Simulation summary

PET-MAD-S 1.6 (machine-learned potential) gives Zn4SeSPo2 (I-4, #82) (+2% uniaxial strain along [110]) (remark: without LO-TO splitting) a highest zone-center phonon frequency of 268 cm⁻¹.
r²SCAN predicts that ScVN2 (R-3m) (remark: without LO-TO splitting) has a highest zone-center phonon frequency of 660 cm⁻¹.
PET-OMat-S (machine-learned potential) predicts that Ga2Cu3Ni (P-3m1, #164) has an elastic constant C44 of 25.44 GPa, a Poisson's ratio (Hill average) of 0.389, a longitudinal speed of sound in a polycrystal of 4.314 km/s, a transverse speed of sound in a polycrystal of 1.839 km/s and an elastic Debye temperature of 263.1 K.
PET-OMat-S (machine-learned potential) predicts that CuLa2Sr (P4mm, #99) has an elastic constant C44 of 15.59 GPa, a Poisson's ratio (Hill average) of 0.244, a longitudinal speed of sound in a polycrystal of 2.824 km/s, a transverse speed of sound in a polycrystal of 1.643 km/s and an elastic Debye temperature of 169.1 K.
PBEsol+U gives Zn3MgO4 (R-3m, #166) a calculated band gap of 1.93 eV. In experiments on Mg0.25Zn0.75O (alloy, wurtzite, P63mc), the band gap is 3.8 eV (film, 300 K, optical absorption).
HSE06 gives NbTiHfGe (P4mm, #99) a lowest optical phonon at the zone centre (negative if imaginary) of 132.7 cm⁻¹.
GGA-PBEsol predicts that HfSc2MgO6 (R-3, #148) has a shear modulus (Hill average) of 73.64 GPa, a Young's modulus (Hill average) of 184.7 GPa, an elastic constant C11 of 347.8 GPa, an elastic constant C12 of 121.7 GPa and an elastic constant C13 of 44.76 GPa.
r²SCAN predicts that AlMo3Zr3Ta (R3, #146) has a density of states within about 0.2 eV of the Fermi level of 0.926 states/eV per atom.
HSEsol predicts that MgGeAsP (I2_12_12_1, #24) has a calculated band gap of 1.89 eV.
GGA-PBEsol gives scheelite-type zirconium germanate (at 15 GPa) an elastic constant C33 of 430.0 GPa, an elastic constant C44 of 88.63 GPa, a Poisson's ratio (Hill average) of 0.343, a longitudinal speed of sound in a polycrystal of 8.103 km/s, a transverse speed of sound in a polycrystal of 3.963 km/s and an elastic Debye temperature of 619.2 K.
PET-MAD-S 1.6 (machine-learned potential) predicts that GaLa2Si2 (Immm, #71) has a lowest optical phonon at the zone centre (negative if imaginary) of 79.43 cm⁻¹.
PBEsol+D3(BJ) gives CuAu-ordered Ga2AsP (P-4m2) an energy of mixing from GaP and GaAs in the F-43m structure of 6.383 meV/atom.
GGA-PBEsol gives AgPtCu4 (F-43m) a volume of 12.8 Å³ per atom.
r²SCAN gives Al4PBiSb2 (P-4m2) a formation energy of -0.26 eV per atom.
GGA-PBEsol gives Hg2Zn4TeSSe4 (C2) (+3.6% shear strain between [100] and [010]) a lowest optical phonon at the zone centre (negative if imaginary) of 23.15 cm⁻¹.
PBEsol+D3(BJ) predicts that InAgSTe (I2_12_12_1, #24) has a calculated smallest direct gap of 0.388 eV.